Relaxed structures from a DFT study of Ca on Mo's site in MoTe2 (P63/mmc)

They can include metastable forms and reference structures, such as a clean host or a free molecule. Learned potentials proposed many of the starting structures, and made any amorphous part.

A periodic cell (CaMo17Te36, charge -2, net moment 2 μB), relaxed in r2SCAN+rVV10 with forces of up to 0.12 eV/Å left:
54
Lattice="10.6266 0 0 5.3133 9.2029 0 0 0 14.1809" pbc="T T T"
Te 1.938 0.914 1.648
Te 10.617 4.3 1.649
Te 8.722 0.946 1.661
Te 5.333 1 1.674
Te 8.894 7.183 1.7
Te 12.383 7.195 1.678
Te 3.485 4.056 1.82
Te 7.106 4.079 1.787
Te 5.314 7.179 1.787
Mo 3.658 1.923 3.542
Mo 6.985 1.984 3.541
Ca 10.654 2.068 3.541
Mo 5.307 5.107 3.542
Mo 8.846 5.239 3.543
Mo 12.353 5.274 3.541
Mo 7.187 8.111 3.54
Mo 14.071 8.125 3.542
Mo 10.648 8.199 3.542
Te 3.484 4.057 5.264
Te 7.105 4.078 5.294
Te 5.314 7.179 5.298
Te 1.94 0.914 5.431
Te 8.722 0.945 5.422
Te 5.335 0.998 5.409
Te 10.617 4.297 5.438
Te 8.893 7.183 5.384
Te 12.385 7.192 5.405
Te 3.544 2.045 8.836
Te 7.082 2.045 8.837
Te 10.627 2.046 8.838
Te 5.31 5.112 8.829
Te 8.85 5.111 8.834
Te 12.398 5.112 8.833
Te 7.08 8.176 8.835
Te 10.623 8.182 8.84
Te 14.168 8.181 8.833
Mo 1.78 1.023 10.631
Mo 5.317 1.03 10.635
Mo 8.857 1.025 10.632
Mo 3.548 4.094 10.632
Mo 7.083 4.095 10.633
Mo 10.629 4.101 10.633
Mo 5.315 7.157 10.632
Mo 8.853 7.158 10.632
Mo 12.405 7.16 10.63
Te 3.541 2.044 12.432
Te 7.085 2.044 12.432
Te 10.627 2.045 12.427
Te 5.311 5.11 12.435
Te 8.849 5.111 12.43
Te 12.4 5.113 12.428
Te 7.081 8.177 12.431
Te 10.625 8.176 12.425
Te 14.168 8.179 12.428

A periodic cell (CaMo17Te36), relaxed in r2SCAN+rVV10:
54
Lattice="10.6266 0 0 5.3133 9.2029 0 0 0 14.1809" pbc="T T T"
Te 8.916 7.188 1.649
Te 1.97 0.875 1.657
Te 5.349 1.008 1.693
Te 8.737 0.952 1.663
Te 10.603 4.352 1.667
Te 12.399 7.208 1.692
Te 3.481 4.056 1.831
Te 7.11 4.091 1.776
Te 5.326 7.173 1.772
Ca 10.667 2.071 3.531
Mo 5.326 5.115 3.55
Mo 7.215 8.036 3.538
Mo 14.113 8.13 3.546
Mo 10.647 8.195 3.55
Mo 3.66 1.912 3.555
Mo 7.014 2.013 3.553
Mo 8.794 5.299 3.554
Mo 12.345 5.284 3.55
Te 3.483 4.056 5.271
Te 7.109 4.09 5.326
Te 5.331 7.176 5.32
Te 1.964 0.877 5.419
Te 5.356 1.001 5.408
Te 8.752 0.958 5.423
Te 10.599 4.333 5.428
Te 8.908 7.196 5.449
Te 12.403 7.203 5.406
Te 3.556 2.051 8.837
Te 7.096 2.054 8.84
Te 10.641 2.052 8.838
Te 5.32 5.116 8.833
Te 8.862 5.118 8.839
Te 12.41 5.12 8.836
Te 7.093 8.185 8.844
Te 10.64 8.19 8.845
Te 14.182 8.187 8.839
Mo 1.79 1.033 10.634
Mo 5.33 1.038 10.631
Mo 8.874 1.036 10.632
Mo 3.559 4.101 10.631
Mo 7.093 4.103 10.633
Mo 10.643 4.105 10.631
Mo 5.328 7.161 10.631
Mo 8.869 7.168 10.632
Mo 12.418 7.167 10.633
Te 3.556 2.052 12.428
Te 7.096 2.053 12.425
Te 10.639 2.054 12.428
Te 5.319 5.116 12.431
Te 8.862 5.119 12.421
Te 12.412 5.12 12.427
Te 7.092 8.182 12.426
Te 10.641 8.187 12.42
Te 14.182 8.185 12.424

A periodic cell (CaMo17Te36, net moment 2 μB), relaxed in r2SCAN+rVV10 with forces of up to 0.21 eV/Å left:
54
Lattice="10.6266 0 0 5.3133 9.2029 0 0 0 14.1809" pbc="T T T"
Te 1.928 0.898 1.628
Te 10.59 4.31 1.635
Te 8.887 7.185 1.646
Te 5.324 1.006 1.694
Te 8.739 0.953 1.653
Te 12.383 7.186 1.695
Te 3.495 4.067 1.813
Te 7.109 4.087 1.769
Te 5.323 7.184 1.775
Mo 3.621 1.925 3.542
Mo 6.998 1.99 3.542
Ca 10.674 2.077 3.54
Mo 5.343 5.127 3.543
Mo 12.33 5.239 3.546
Mo 8.814 5.295 3.544
Mo 7.232 8.061 3.544
Mo 14.076 8.132 3.544
Mo 10.629 8.186 3.543
Te 3.499 4.064 5.275
Te 7.106 4.083 5.316
Te 5.324 7.184 5.314
Te 1.934 0.89 5.449
Te 5.329 1.002 5.391
Te 8.742 0.955 5.431
Te 8.896 7.177 5.442
Te 12.385 7.18 5.392
Te 10.595 4.293 5.459
Te 3.542 2.046 8.837
Te 7.083 2.046 8.841
Te 10.628 2.045 8.833
Te 5.307 5.11 8.829
Te 8.848 5.111 8.842
Te 12.399 5.111 8.835
Te 7.08 8.176 8.842
Te 10.627 8.18 8.848
Te 14.17 8.18 8.839
Mo 1.776 1.026 10.631
Mo 5.315 1.031 10.63
Mo 8.861 1.027 10.631
Mo 3.546 4.093 10.63
Mo 7.077 4.096 10.63
Mo 10.63 4.095 10.63
Mo 5.313 7.152 10.631
Mo 8.853 7.158 10.631
Mo 12.405 7.158 10.631
Te 3.542 2.047 12.426
Te 7.085 2.047 12.422
Te 10.628 2.046 12.428
Te 5.307 5.11 12.432
Te 8.849 5.111 12.419
Te 12.399 5.112 12.424
Te 7.08 8.176 12.421
Te 10.627 8.181 12.415
Te 14.169 8.18 12.422

A periodic cell (CaMo17Te36, charge +2), relaxed in r2SCAN+rVV10:
54
Lattice="10.6266 0 0 5.3133 9.2029 0 0 0 14.1809" pbc="T T T"
Te 1.972 0.86 1.712
Te 8.693 0.924 1.688
Te 10.586 4.359 1.721
Te 8.902 7.187 1.701
Te 5.326 0.999 1.773
Te 7.111 4.085 1.839
Te 5.322 7.176 1.834
Te 12.376 7.186 1.77
Te 3.481 4.056 1.906
Mo 3.632 1.913 3.643
Mo 7.002 2.006 3.632
Ca 10.641 2.055 3.559
Mo 5.344 5.129 3.616
Mo 8.784 5.314 3.629
Mo 12.332 5.263 3.643
Mo 7.219 8.021 3.622
Mo 14.099 8.121 3.622
Mo 10.629 8.185 3.627
Te 3.506 4.072 5.344
Te 7.103 4.084 5.391
Te 5.316 7.175 5.388
Te 1.925 0.89 5.477
Te 5.346 1.002 5.475
Te 8.759 0.967 5.478
Te 10.588 4.303 5.481
Te 8.9 7.189 5.538
Te 12.397 7.204 5.476
Te 3.534 2.043 8.768
Te 7.084 2.047 8.778
Te 10.625 2.043 8.77
Te 5.305 5.11 8.764
Te 8.85 5.114 8.78
Te 12.388 5.111 8.769
Te 7.077 8.183 8.78
Te 10.627 8.185 8.787
Te 14.173 8.188 8.774
Mo 3.545 4.093 10.543
Mo 7.081 4.098 10.548
Mo 5.315 7.151 10.55
Mo 12.412 7.161 10.548
Mo 1.777 1.028 10.557
Mo 5.314 1.032 10.55
Mo 8.862 1.03 10.56
Mo 10.631 4.09 10.552
Mo 8.854 7.164 10.551
Te 10.633 8.179 12.348
Te 3.545 2.047 12.356
Te 7.082 2.048 12.355
Te 10.63 2.045 12.364
Te 5.308 5.104 12.357
Te 8.852 5.11 12.351
Te 12.404 5.11 12.351
Te 7.081 8.174 12.353
Te 14.174 8.172 12.352

A periodic cell (CaMo17Te36, charge +2, net moment 2 μB), relaxed in r2SCAN+rVV10 with forces of up to 0.14 eV/Å left:
54
Lattice="10.6266 0 0 5.3133 9.2029 0 0 0 14.1809" pbc="T T T"
Te 1.963 0.878 1.631
Te 8.697 0.924 1.602
Te 8.886 7.184 1.635
Te 5.327 1.009 1.725
Te 10.596 4.364 1.651
Te 12.384 7.186 1.712
Te 3.495 4.059 1.821
Te 7.103 4.088 1.783
Te 5.32 7.17 1.789
Ca 10.622 2.04 3.457
Mo 3.624 1.937 3.573
Mo 7.016 1.999 3.565
Mo 5.323 5.11 3.568
Mo 12.354 5.238 3.577
Mo 8.807 5.309 3.559
Mo 7.23 8.048 3.557
Mo 14.085 8.134 3.558
Mo 10.617 8.173 3.557
Te 3.505 4.066 5.317
Te 7.11 4.09 5.338
Te 5.322 7.184 5.329
Te 1.913 0.911 5.411
Te 5.343 1.002 5.397
Te 8.759 0.965 5.431
Te 10.604 4.274 5.415
Te 12.39 7.193 5.407
Te 8.887 7.179 5.481
Te 3.537 2.043 8.833
Te 10.63 2.047 8.829
Te 7.083 2.051 8.838
Te 5.302 5.11 8.82
Te 8.853 5.112 8.842
Te 12.389 5.11 8.834
Te 7.082 8.183 8.84
Te 10.63 8.185 8.839
Te 14.173 8.182 8.836
Mo 1.771 1.028 10.628
Mo 5.318 1.034 10.621
Mo 8.867 1.031 10.623
Mo 3.548 4.093 10.618
Mo 7.074 4.099 10.618
Mo 10.631 4.09 10.627
Mo 5.317 7.149 10.619
Mo 8.861 7.162 10.621
Mo 12.405 7.159 10.62
Te 3.543 2.045 12.417
Te 10.628 2.045 12.434
Te 7.085 2.052 12.414
Te 5.307 5.108 12.426
Te 8.848 5.109 12.411
Te 12.403 5.111 12.416
Te 7.082 8.171 12.41
Te 10.633 8.183 12.411
Te 14.174 8.173 12.41

A periodic cell (CaMo17Te36, charge -1, net moment 1 μB), relaxed in r2SCAN+rVV10 with forces of up to 0.21 eV/Å left:
54
Lattice="10.6266 0 0 5.3133 9.2029 0 0 0 14.1809" pbc="T T T"
Te 1.938 0.922 1.643
Te 10.631 4.292 1.646
Te 12.387 7.197 1.647
Te 8.71 0.937 1.652
Te 5.339 1.002 1.659
Te 8.901 7.178 1.717
Te 3.476 4.056 1.8
Te 7.093 4.08 1.788
Te 5.306 7.18 1.785
Mo 3.688 1.941 3.544
Mo 6.963 1.972 3.543
Ca 10.648 2.057 3.539
Mo 5.28 5.107 3.542
Mo 8.855 5.224 3.545
Mo 12.384 5.311 3.542
Mo 7.184 8.118 3.539
Mo 14.033 8.1 3.541
Mo 10.688 8.205 3.543
Te 3.477 4.057 5.285
Te 7.092 4.08 5.298
Te 5.307 7.183 5.298
Te 1.938 0.924 5.436
Te 8.712 0.939 5.43
Te 5.342 0.999 5.427
Te 10.632 4.288 5.441
Te 8.9 7.18 5.37
Te 12.39 7.194 5.439
Te 3.544 2.048 8.841
Te 7.083 2.048 8.839
Te 10.626 2.045 8.835
Te 5.309 5.112 8.828
Te 8.849 5.111 8.836
Te 12.399 5.112 8.838
Te 7.081 8.175 8.84
Te 10.624 8.182 8.847
Te 14.172 8.182 8.838
Mo 1.777 1.023 10.632
Mo 5.317 1.031 10.634
Mo 8.858 1.027 10.632
Mo 3.548 4.095 10.632
Mo 7.08 4.096 10.632
Mo 10.627 4.097 10.631
Mo 5.314 7.153 10.632
Mo 8.853 7.156 10.632
Mo 12.405 7.16 10.63
Te 3.542 2.047 12.425
Te 7.086 2.048 12.427
Te 10.626 2.045 12.427
Te 5.31 5.111 12.436
Te 8.85 5.111 12.425
Te 12.4 5.112 12.422
Te 7.081 8.174 12.426
Te 10.626 8.178 12.418
Te 14.17 8.179 12.423

A periodic cell (CaMo17Te36, charge -1, net moment 3 μB), relaxed in r2SCAN+rVV10 with forces of up to 0.12 eV/Å left:
54
Lattice="10.6266 0 0 5.3133 9.2029 0 0 0 14.1809" pbc="T T T"
Te 1.923 0.92 1.642
Te 8.721 0.945 1.643
Te 10.613 4.291 1.647
Te 5.322 1.002 1.706
Te 8.886 7.182 1.689
Te 12.384 7.184 1.702
Te 3.509 4.073 1.798
Te 7.111 4.086 1.782
Te 5.319 7.184 1.787
Mo 3.61 1.962 3.542
Mo 7.011 1.995 3.54
Ca 10.638 2.054 3.541
Mo 5.315 5.111 3.542
Mo 8.858 5.232 3.542
Mo 12.363 5.218 3.542
Mo 7.189 8.127 3.542
Mo 14.083 8.14 3.545
Mo 10.631 8.182 3.542
Te 3.51 4.071 5.286
Te 7.11 4.083 5.301
Te 5.321 7.184 5.3
Te 1.928 0.916 5.439
Te 8.722 0.944 5.44
Te 5.327 1 5.377
Te 10.614 4.281 5.439
Te 8.889 7.177 5.395
Te 12.383 7.178 5.382
Te 3.542 2.044 8.837
Te 7.082 2.044 8.838
Te 10.626 2.045 8.838
Te 5.31 5.112 8.833
Te 8.851 5.112 8.835
Te 12.398 5.113 8.835
Te 7.082 8.178 8.838
Te 10.625 8.18 8.841
Te 14.169 8.18 8.836
Mo 1.779 1.024 10.632
Mo 5.317 1.029 10.632
Mo 8.857 1.026 10.632
Mo 3.547 4.094 10.632
Mo 7.084 4.095 10.631
Mo 10.63 4.1 10.631
Mo 5.316 7.158 10.633
Mo 8.856 7.16 10.632
Mo 12.404 7.161 10.632
Te 3.542 2.045 12.429
Te 7.083 2.045 12.428
Te 10.626 2.046 12.425
Te 5.311 5.11 12.43
Te 8.851 5.112 12.426
Te 12.398 5.112 12.426
Te 7.083 8.178 12.428
Te 10.625 8.179 12.424
Te 14.168 8.179 12.427

A periodic cell (CaMo17Te36, charge +1, net moment 1 μB), relaxed in r2SCAN+rVV10 with forces of up to 0.13 eV/Å left:
54
Lattice="10.6266 0 0 5.3133 9.2029 0 0 0 14.1809" pbc="T T T"
Te 8.928 7.197 1.629
Te 1.98 0.86 1.673
Te 8.732 0.948 1.667
Te 5.356 1.003 1.679
Te 10.595 4.369 1.684
Te 12.396 7.213 1.681
Te 3.478 4.053 1.84
Te 7.108 4.093 1.779
Te 5.327 7.171 1.774
Ca 10.658 2.067 3.535
Mo 7.223 8.017 3.541
Mo 14.104 8.117 3.547
Mo 10.648 8.195 3.55
Mo 3.673 1.901 3.553
Mo 6.998 2.012 3.553
Mo 5.33 5.118 3.551
Mo 8.782 5.315 3.555
Mo 12.343 5.3 3.553
Te 3.481 4.053 5.263
Te 7.108 4.09 5.325
Te 5.331 7.175 5.319
Te 1.976 0.863 5.406
Te 5.361 0.998 5.421
Te 8.744 0.955 5.422
Te 10.593 4.351 5.417
Te 12.401 7.211 5.42
Te 8.923 7.201 5.469
Te 3.553 2.053 8.838
Te 7.095 2.058 8.842
Te 10.639 2.052 8.836
Te 5.318 5.118 8.833
Te 8.86 5.121 8.843
Te 12.407 5.12 8.836
Te 7.091 8.188 8.844
Te 10.641 8.195 8.848
Te 14.185 8.189 8.838
Mo 1.789 1.034 10.634
Mo 5.331 1.042 10.633
Mo 8.875 1.036 10.631
Mo 3.559 4.101 10.63
Mo 7.092 4.105 10.632
Mo 10.643 4.103 10.629
Mo 5.328 7.159 10.63
Mo 8.87 7.169 10.631
Mo 12.422 7.166 10.629
Te 3.553 2.049 12.426
Te 7.099 2.054 12.425
Te 10.639 2.052 12.427
Te 5.319 5.113 12.429
Te 8.865 5.114 12.419
Te 12.411 5.117 12.424
Te 7.093 8.18 12.421
Te 10.645 8.185 12.415
Te 14.185 8.183 12.421

A periodic cell (CaMo17Te36, charge +1, net moment 3 μB), relaxed in r2SCAN+rVV10:
54
Lattice="10.6266 0 0 5.3133 9.2029 0 0 0 14.1809" pbc="T T T"
Te 1.952 0.889 1.65
Te 8.908 7.194 1.619
Te 8.74 0.946 1.651
Te 5.337 1.003 1.7
Te 10.597 4.331 1.654
Te 12.383 7.186 1.701
Te 3.516 4.076 1.811
Te 7.124 4.089 1.782
Te 5.334 7.189 1.782
Mo 3.633 1.946 3.544
Ca 10.665 2.071 3.54
Mo 5.348 5.128 3.548
Mo 8.821 5.325 3.549
Mo 7.253 8.048 3.546
Mo 14.085 8.136 3.544
Mo 10.612 8.175 3.547
Mo 7.01 1.991 3.55
Mo 12.356 5.233 3.551
Te 3.518 4.073 5.284
Te 7.123 4.091 5.316
Te 5.333 7.191 5.31
Te 1.953 0.886 5.434
Te 5.331 1 5.393
Te 8.743 0.957 5.435
Te 10.601 4.316 5.444
Te 12.389 7.188 5.394
Te 8.911 7.19 5.475
Te 3.553 2.056 8.842
Te 7.094 2.056 8.844
Te 10.639 2.053 8.837
Te 5.32 5.12 8.832
Te 8.862 5.121 8.848
Te 12.409 5.119 8.839
Te 7.091 8.187 8.847
Te 14.185 8.188 8.841
Te 10.64 8.192 8.85
Mo 1.788 1.035 10.634
Mo 5.329 1.04 10.635
Mo 8.874 1.035 10.633
Mo 3.56 4.102 10.633
Mo 7.091 4.104 10.632
Mo 10.644 4.101 10.632
Mo 5.328 7.159 10.634
Mo 8.87 7.169 10.633
Mo 12.419 7.165 10.63
Te 3.553 2.051 12.427
Te 7.098 2.055 12.426
Te 10.64 2.051 12.43
Te 5.323 5.115 12.433
Te 8.864 5.116 12.419
Te 12.411 5.116 12.424
Te 7.093 8.182 12.419
Te 10.643 8.186 12.417
Te 14.182 8.182 12.421

A periodic cell (CaMo17Te36, charge +3, net moment 3 μB), relaxed in r2SCAN+rVV10 with forces of up to 0.12 eV/Å left:
54
Lattice="10.6266 0 0 5.3133 9.2029 0 0 0 14.1809" pbc="T T T"
Te 1.975 0.841 1.624
Te 8.705 0.935 1.591
Te 10.585 4.383 1.637
Te 8.899 7.183 1.592
Te 5.328 1 1.703
Te 12.384 7.198 1.695
Te 3.487 4.057 1.806
Te 7.097 4.092 1.76
Te 5.314 7.161 1.766
Mo 7.03 2.007 3.538
Ca 10.657 2.077 3.46
Mo 5.314 5.103 3.543
Mo 8.79 5.325 3.537
Mo 7.235 8.023 3.529
Mo 14.095 8.146 3.539
Mo 10.607 8.172 3.535
Mo 3.625 1.941 3.563
Mo 12.351 5.24 3.555
Te 3.497 4.065 5.304
Te 7.105 4.088 5.315
Te 5.325 7.175 5.305
Te 1.933 0.871 5.388
Te 5.35 0.998 5.377
Te 8.76 0.959 5.423
Te 10.574 4.31 5.401
Te 12.382 7.197 5.382
Te 8.893 7.186 5.475
Te 10.624 2.047 8.838
Te 5.306 5.115 8.831
Te 7.081 8.176 8.849
Te 14.17 8.176 8.839
Te 3.535 2.042 8.85
Te 7.088 2.049 8.853
Te 8.849 5.111 8.852
Te 12.395 5.115 8.855
Te 10.63 8.186 8.856
Mo 1.755 1.023 10.646
Mo 5.322 1.037 10.643
Mo 8.869 1.014 10.644
Mo 3.559 4.095 10.641
Mo 7.069 4.104 10.642
Mo 10.628 4.086 10.645
Mo 5.317 7.158 10.64
Mo 8.856 7.157 10.643
Mo 12.407 7.168 10.646
Te 3.539 2.042 12.432
Te 7.089 2.048 12.432
Te 10.624 2.043 12.449
Te 5.307 5.114 12.45
Te 8.847 5.109 12.433
Te 12.402 5.11 12.433
Te 7.08 8.169 12.435
Te 10.63 8.184 12.434
Te 14.173 8.17 12.442

A periodic cell (CaMo17Te36, charge -4), relaxed in r2SCAN+rVV10:
54
Lattice="10.6266 0 0 5.3133 9.2029 0 0 0 14.1809" pbc="T T T"
Te 1.905 0.926 1.641
Te 8.719 0.931 1.635
Te 10.625 4.239 1.643
Te 5.324 0.992 1.698
Te 8.872 7.155 1.739
Te 12.388 7.168 1.705
Te 3.505 4.053 1.812
Te 7.101 4.069 1.783
Te 5.313 7.162 1.789
Mo 3.628 1.933 3.545
Mo 6.994 1.984 3.541
Ca 10.617 2.022 3.545
Mo 5.315 5.1 3.545
Mo 8.871 5.177 3.544
Mo 12.355 5.221 3.544
Mo 7.157 8.134 3.546
Mo 14.085 8.111 3.549
Mo 10.643 8.177 3.545
Te 3.503 4.054 5.278
Te 7.104 4.067 5.299
Te 5.314 7.16 5.31
Te 1.909 0.924 5.449
Te 5.327 0.992 5.39
Te 10.624 4.235 5.448
Te 8.873 7.154 5.351
Te 12.386 7.163 5.387
Te 8.72 0.93 5.455
Te 3.543 2.034 8.836
Te 7.082 2.033 8.839
Te 10.626 2.034 8.84
Te 5.311 5.1 8.819
Te 8.85 5.098 8.835
Te 12.4 5.097 8.833
Te 7.079 8.158 8.832
Te 10.623 8.167 8.84
Te 14.17 8.166 8.832
Mo 1.781 1.003 10.633
Mo 5.312 1.017 10.639
Mo 8.854 1.009 10.636
Mo 3.551 4.082 10.636
Mo 7.077 4.083 10.636
Mo 10.626 4.09 10.639
Mo 5.314 7.136 10.636
Mo 8.849 7.141 10.636
Mo 12.403 7.141 10.633
Te 3.541 2.033 12.439
Te 7.085 2.033 12.44
Te 10.628 2.031 12.432
Te 8.845 5.098 12.439
Te 12.402 5.099 12.436
Te 7.081 8.162 12.437
Te 10.625 8.164 12.432
Te 14.168 8.165 12.432
Te 5.313 5.097 12.454

A periodic cell (CaMo17Te36, charge -3, net moment 1 μB), relaxed in r2SCAN+rVV10:
54
Lattice="10.6266 0 0 5.3133 9.2029 0 0 0 14.1809" pbc="T T T"
Te 1.922 0.926 1.627
Te 10.62 4.282 1.628
Te 5.328 1.001 1.679
Te 8.745 0.961 1.665
Te 8.881 7.181 1.7
Te 12.388 7.194 1.69
Te 3.491 4.061 1.828
Te 7.104 4.079 1.782
Te 5.311 7.173 1.781
Mo 3.644 1.915 3.544
Mo 6.984 1.979 3.538
Ca 10.675 2.075 3.541
Mo 5.324 5.116 3.542
Mo 8.852 5.236 3.543
Mo 12.338 5.264 3.54
Mo 7.175 8.113 3.543
Mo 14.079 8.128 3.545
Mo 10.647 8.202 3.542
Te 3.49 4.062 5.256
Te 7.105 4.076 5.298
Te 5.312 7.171 5.309
Te 5.332 1 5.404
Te 8.745 0.96 5.416
Te 8.883 7.18 5.386
Te 12.387 7.189 5.394
Te 1.924 0.926 5.457
Te 10.62 4.279 5.457
Te 3.543 2.047 8.835
Te 7.083 2.046 8.838
Te 10.628 2.047 8.836
Te 5.31 5.111 8.821
Te 8.848 5.112 8.834
Te 12.399 5.111 8.832
Te 7.079 8.174 8.833
Te 10.622 8.181 8.839
Te 14.171 8.182 8.832
Mo 1.779 1.02 10.631
Mo 5.314 1.03 10.636
Mo 8.858 1.026 10.632
Mo 3.549 4.095 10.632
Mo 7.078 4.096 10.632
Mo 10.627 4.102 10.634
Mo 5.315 7.151 10.632
Mo 8.85 7.156 10.632
Mo 12.403 7.158 10.628
Te 3.541 2.047 12.433
Te 7.087 2.046 12.432
Te 10.629 2.046 12.428
Te 5.311 5.11 12.443
Te 8.846 5.112 12.431
Te 12.401 5.114 12.429
Te 7.08 8.175 12.43
Te 10.625 8.176 12.425
Te 14.169 8.178 12.424

A periodic cell (CaMo37Te76, charge -2, net moment 2 μB), relaxed in r2SCAN+rVV10:
114
Lattice="-12.3977 -9.2029 0 -14.1688 6.1353 0 -7.0844 0 -14.1809" pbc="T T T"
Te -17.514 -8.298 -12.519
Te -19.493 -4.884 -12.518
Te -28.242 -2.103 -12.477
Te -21.27 -1.957 -12.451
Te -17.722 -1.944 -12.477
Te -9.047 0.908 -12.502
Te -12.482 0.977 -12.456
Te -17.651 4.044 -12.458
Te -16.025 -5.161 -12.359
Te -26.532 -5.14 -12.433
Te -22.99 -5.147 -12.396
Te -24.763 -2.06 -12.432
Te -14.22 -2.084 -12.436
Te -10.716 -2.111 -12.448
Te -26.61 0.983 -12.44
Te -15.952 1.017 -12.448
Te -23.052 1.052 -12.438
Te -19.505 1.068 -12.431
Te -21.271 4.137 -12.396
Mo -15.779 -7.297 -10.637
Ca -19.463 -7.147 -10.635
Mo -28.294 -4.116 -10.637
Mo -24.776 -4.104 -10.636
Mo -14.194 -4.117 -10.635
Mo -21.28 -3.943 -10.634
Mo -17.756 -3.885 -10.634
Mo -26.542 -1.058 -10.637
Mo -12.464 -1.057 -10.637
Mo -8.993 -1.095 -10.636
Mo -23.031 -0.974 -10.635
Mo -19.483 -0.97 -10.635
Mo -15.961 -1.008 -10.637
Mo -24.858 2.005 -10.635
Mo -17.698 2.033 -10.637
Mo -14.2 2.017 -10.637
Mo -10.752 1.96 -10.638
Mo -21.285 2.067 -10.635
Mo -19.37 5.02 -10.636
Te -16.024 -5.164 -8.913
Te -22.992 -5.15 -8.876
Te -21.271 4.138 -8.875
Te -17.512 -8.298 -8.754
Te -12.441 -5.154 -8.832
Te -28.241 -2.104 -8.797
Te -24.765 -2.06 -8.839
Te -14.219 -2.083 -8.836
Te -10.716 -2.111 -8.824
Te -21.27 -1.957 -8.817
Te -17.72 -1.942 -8.793
Te -9.048 0.908 -8.771
Te -15.952 1.017 -8.827
Te -12.482 0.977 -8.82
Te -23.052 1.053 -8.832
Te -19.505 1.07 -8.84
Te -17.65 4.043 -8.816
Te -14.135 4.063 -8.84
Te -19.493 -4.884 -8.749
Te -19.48 -7.157 -5.359
Te -10.633 2.048 -5.351
Te -15.929 -7.155 -5.343
Te -12.395 -7.158 -5.326
Te -24.796 -4.086 -5.34
Te -21.26 -4.084 -5.347
Te -17.703 -4.085 -5.35
Te -14.168 -4.092 -5.341
Te -10.632 -4.094 -5.339
Te -23.028 -1.023 -5.338
Te -19.482 -1.02 -5.343
Te -15.936 -1.019 -5.339
Te -12.398 -1.025 -5.344
Te -8.855 -1.029 -5.35
Te -5.312 -1.029 -5.346
Te -21.255 2.045 -5.346
Te -17.712 2.045 -5.34
Te -14.171 2.049 -5.341
Te -15.939 5.115 -5.337
Mo -19.48 -5.108 -3.559
Mo -8.857 1.022 -3.56
Mo -5.311 1.022 -3.556
Mo -14.169 -8.182 -3.533
Mo -23.026 -5.113 -3.545
Mo -15.939 -5.11 -3.544
Mo -12.399 -5.109 -3.533
Mo -8.854 -5.111 -3.546
Mo -24.791 -2.047 -3.531
Mo -21.252 -2.043 -3.544
Mo -17.709 -2.044 -3.546
Mo -14.169 -2.045 -3.544
Mo -10.626 -2.045 -3.546
Mo -7.084 -2.048 -3.545
Mo -19.484 1.024 -3.544
Mo -15.939 1.025 -3.542
Mo -12.4 1.024 -3.547
Mo -17.711 4.089 -3.543
Mo -14.168 4.09 -3.542
Te -21.249 -4.094 -1.753
Te -8.853 -1.017 -1.755
Te -10.624 2.041 -1.755
Te -7.086 2.048 -1.764
Te -15.948 -7.155 -1.745
Te -12.396 -7.158 -1.732
Te -24.793 -4.097 -1.74
Te -17.713 -4.092 -1.75
Te -14.175 -4.087 -1.741
Te -10.621 -4.086 -1.743
Te -7.086 -4.091 -1.744
Te -23.017 -1.018 -1.74
Te -19.479 -1.022 -1.749
Te -15.941 -1.021 -1.746
Te -12.397 -1.02 -1.748
Te -5.315 -1.019 -1.749
Te -17.713 2.045 -1.746
Te -14.167 2.047 -1.743
Te -15.941 5.108 -1.739
